1. (110) tetragonal RuNiAl2 surface (P4/mmm, tetragonal), t_film = 6.3 Å: r2SCAN mean density of states in a window of roughly ±0.2 eV centred on E_F 0.446 states/eV per atom
2. In2PSb (Cm): PBE+D3(BJ) (remark: doubtful: it includes the strain energy of another functional's geometry) E_form -0.09 eV/atom
3. orthorhombic ZnSiO3 (Ibam, orthorhombic): PBEsol average volume per atom 14.0 Å^3/atom [expt.: ZnSiO3 (C2/c): volume 11.05 Å³/atom (diffraction)]
4. (11-20) rhombohedral InGaAl3As5 surface (R3m, rhombohedral), t_film = 4.1 Å: PW91 E_vac − E_CBM 3.51 eV
5. ε-GaSe, free-standing 2D crystal, N = 2 layers: HSE06@PBE VBM depth below vacuum 5.83 eV [expt.: GaSe (P-6m2): ionisation energy 5.4 eV (ultraviolet photoemission in ultrahigh vacuum)]
6. CdCl2-type NiCl2, free-standing 2D crystal, N = 2 layers: LDA E_vac − E_CBM 5.89 eV
7. monoclinic Ta3TiGe2Si6 (C2, monoclinic): PBEsol (remark: doubtful: it includes the strain energy of another functional's geometry) E_form -0.50 eV/atom
8. (001) cubic MnS2 surface (Pa-3, cubic), t_film = 10.9 Å: PBEsol average nearest-neighbour interatomic distance 2.224 Å, height difference between the highest and lowest nuclei in the film 9.709 Å, minimum atomic pair distance r_min 2.213 Å
9. (010) MnP-type PdGe surface (Pnma, orthorhombic), t_film = 3.6 Å: SevenNet-l3i5 (machine-learned potential) γ_surf 0.57 J/m^2
10. orthorhombic Hg4SeS3 (Pmm2, orthorhombic): PBEsol average volume per atom 26.4 Å^3/atom
11. tetragonal YTh (P4/mmm, tetragonal): PET-MAD-S 1.6 (machine-learned potential) B_0 33 GPa
12. trigonal Al3N2P (P3m1, trigonal): PBE c33 303.7 GPa, c44 54.16 GPa, isotropic Poisson ratio (VRH) 0.291, empirically estimated Vickers hardness 9.125 GPa
13. 1T-SnSe2 (P-3m1), sheet, 2 layers: HSEsol E_vac − E_CBM 5.28 eV [expt.: SnSe2 (P-3m1): electron affinity 5.18 eV (n-type)]
14. rhombohedral La2YAlO6 (R-3, rhombohedral): PBE c13 81.49 GPa, c33 236.0 GPa, c44 40.65 GPa, isotropic Poisson ratio (VRH) 0.338
15. tetragonal KAgIn2Se4 (I-4, tetragonal): PBEsol (remark: doubtful: it relaxed to a cell whose proportions differ from the given one's by over 8%) maximum phonon frequency at Γ (simulation cell) 215.6 cm-1, ΔH_mix relative to AgInSe2 (I-42d) and KInSe2 (I-42d) 59.32 meV/atom
16. (110) cubic InBi surface (F-43m, cubic), t_film = 19.4 Å: PBE average nearest-neighbour interatomic distance 2.954 Å, height difference between the highest and lowest nuclei in the film 17.57 Å, minimum atomic pair distance r_min 2.938 Å
17. trigonal ZrSnS3Se (P3m1, trigonal), neutral selenium monovacancy, supercell of 24 atoms: LDA (remark: doubtful: the moment doesn't fit the electron count, so bands are partly filled on this k-mesh) theoretical max. energy gap near E_F 0.685 eV, theoretical highest occupied to lowest unoccupied eigenvalue gap 0.000 eV
18. hexagonal WMo2C3 (P-6m2, hexagonal), substitutional niobium impurity at the molybdenum site, Nb doping level: 25%: LDA (VWN) mean density of states in a window of roughly ±0.4 eV centred on E_F 0.304 states/eV per atom
19. trigonal GaAlP2 (P3m1, trigonal), substitutional lead impurity at the aluminum site (site 2 of 3), site fraction 1/9: PBEsol substitution energy E_sub 2.48 eV
20. monoclinic Y2Sc3InN6 (C2/m, monoclinic): PET-OMat-S (machine-learned potential) Hill shear modulus 114.2 GPa, modulus of elasticity (Hill average) 280.2 GPa, isotropic Poisson ratio (VRH) 0.228, aggregate compressional wave velocity V_P 7.662 km s⁻¹, polycrystalline transverse sound velocity 4.551 km s⁻¹, elastic Debye temperature θ_D 640.6 K
21. (10-11) rhombohedral Ca2N surface (R-3m, rhombohedral), t_film = 9.1 Å: r2SCAN+D3(BJ) mean density of states in a window of roughly ±0.2 eV centred on E_F 0.350 states/eV per atom
22. monoclinic SnGeSb4Te8 (Cm, monoclinic), free-standing 2D crystal, 1L: HSE06@PBE (remark: doubtful) VBM depth below vacuum 5.05 eV
23. tetragonal Cu2GaBSe4 (I-4, tetragonal): PBE+D3(BJ) (remark: without LO-TO splitting) ω_max(Γ) 536 cm-1
24. AlNbO4 (I-4m2), neutral Nb-on-Al antisite, 30-atom cell: PBEsol theoretical max. energy gap near E_F 2.361 eV, theoretical highest occupied to lowest unoccupied eigenvalue gap 0.000 eV